DFT (r2SCAN) gives normal spinel SnMg₂O₄ a VRH shear modulus G of 73.07 GPa, a Young's modulus E in the Hill approximation of 189.9 GPa, an elastic constant C11 of 214.1 GPa, an elastic constant C12 of 129.9 GPa and an elastic constant C44 of 105.7 GPa. SevenNet-0 (machine-learned potential) gives BiCaLa [I4/mmm] a lowest optical phonon frequency at Γ (imaginary shown as negative) of 43.63 1/cm. DFT-LDA gives CuMgPBr [P4/mmm] a density of states N(E) averaged over approximately EF ± 0.2 eV of 0.565 states/eV per atom and an average Fermi velocity of 4.462 10⁵ m/s. SevenNet-l3i5+D3(BJ) (machine-learned potential) predicts that wurtzite CdS [P63mc] (+1% biaxial strain in the (10-10) plane) has an elastic strain energy of 1.016 meV/atom and an average in-plane stress (tensile positive) of 0.646 GPa. DFT (r2SCAN) gives LuSmIn2 [Fm-3m] (remark: not the ground state) a volume per atom of 27.1 Å^3/atom. When AlNi (Pm-3m) is measured, the volume is 11.96 Å³/atom (diffraction). DFT (r2SCAN) gives AlNi [P2₁3] a volume per atom of 12.0 Å^3/atom. DFT (PBEsol) predicts that Zr₃SiO₈ [Pmm2] (using the Zr₃TiO₈ cell parameters) has a me* of 0.53 m₀. AM05 predicts that wurtzite InSb (under biaxial strain of +1% in the (0001) plane) has a lowest optical phonon frequency at Γ (imaginary shown as negative) of 32.28 1/cm. PET-OMat-S (machine-learned potential) gives RuTaO₄ [Cmmm] (remark: without LO-TO splitting) a highest Γ-point phonon frequency of 704 1/cm. DFT (PBEsol) gives MnNiAgGe [F-43m] a magnetization M of 1.01 μ_B/atom. DFT (PBE) gives ordered Sr₀.₅Ba₀.₅HfO₃ [P4/mmm] (under biaxial strain of +0.8% in the (110) plane) (remark: without LO-TO splitting) a highest Γ-point phonon frequency of 724 1/cm. EAM (force field) gives ordered W₀.₅Mo₀.₅ [Cmmm] (under biaxial strain of +2% in the (001) plane) a volume per atom of 16.1 Å^3/atom. DFT (PBEsol) predicts that HfSiC₂ [R3m] (under biaxial strain of -1% in the (0001) plane) has a volume per atom of 12.8 Å^3/atom. DFT (PBE) gives In2GaAl4P7 [Imm2] (+1% biaxial strain in the (001) plane, other dimensions held) a hole conductivity effective mass (directional harmonic mean) of 0.378 m₀, an elastic strain energy of 2.215 meV/atom and an average in-plane stress (tensile positive) of 1.609 GPa. HSE06@PBE gives Ta2NbAsO10 [Amm2] (+3% biaxial strain in the (001) plane) a calculated lowest direct band-gap energy E_dir of 4.516 eV. DFT (PBE) gives MnFe2Co2Ni7 [Amm2] a calculated bandgap energy of 0.00 eV. PBE+U gives V2Bi2Al2O9 [Pbam] a formation enthalpy of -2.55 eV/atom. In experiments on unstrained CdSe (zincblende, F-43m), the band gap is 1.7 eV (300 K). vdW-DF-C09 predicts that zinc-blende CdSe [F-43m] (+3% uniaxial strain along [001], other dimensions held) has a calculated lowest direct band-gap energy E_dir of 0.482 eV. Experimentally, unstrained PdMnSb (C1b, F-43m) has a saturation moment per atom of 1.32 μB. DFT-LDA predicts that PdMnSb [F-43m] (on the lattice of NiMnSb) has a magnetization M of 1.31 μ_B/atom. HSE06@PBE gives ordered In₀.₃₇₅Ga₀.₆₂₅N [Pm] a calculated bandgap energy of 1.90 eV. DFT (r2SCAN) gives VSe [Cmcm] a calculated bandgap energy of 1.13 eV. GW (G0W0 from PBE) gives TaLuO₄ [P4̄m2] (remark: doubtful) a calculated bandgap energy of 2.28 eV. PBE0 gives VInO₄ [P4̄2₁m] (using the GaVO₄ cell parameters) a calculated lowest direct band-gap energy E_dir of 3.119 eV. In experiments on unstrained RuSb2 (marcasite, Pnnm), the band gap is 0.29 eV (single crystal, electrical resistivity). PW91 gives marcasite-type RuSb₂ (under biaxial strain of +2.4% in the (001) plane) (remark: doubtful: the gap is so narrow that the bands may be crossed or inverted) a calculated bandgap energy of 0.06 eV.